Simulation summary

Task: estimate the PET-OMat-S (machine-learned potential) result for rock-salt BaSe (Fm-3m) (at 1.5 GPa).
Answer: volume per atom 36 A^3/atom
In the lab, BaSe (Fm-3m) at ambient pressure shows a volume of 35.94 Å³/atom (diffraction).

Q: What does DFT (PBE) give for cubic TiS2 (at 8 GPa)?
A: The volume per atom is 17 A^3/atom.
Experimentally, TiS2 (C2/m) at ambient pressure has a volume of 39.12 Å³/atom (diffraction).

Q: What does MACE-MPA-0+D3(BJ) (machine-learned potential) give for Ga4Te2SeS (P3m1, #156)?
A: The volume per atom is 26 A^3/atom.

Q: What does DFT-LDA give for SnSi2Ge3 (Imm2, #44) (-1% uniaxial strain along [010])?
A: The volume per atom is 23 A^3/atom.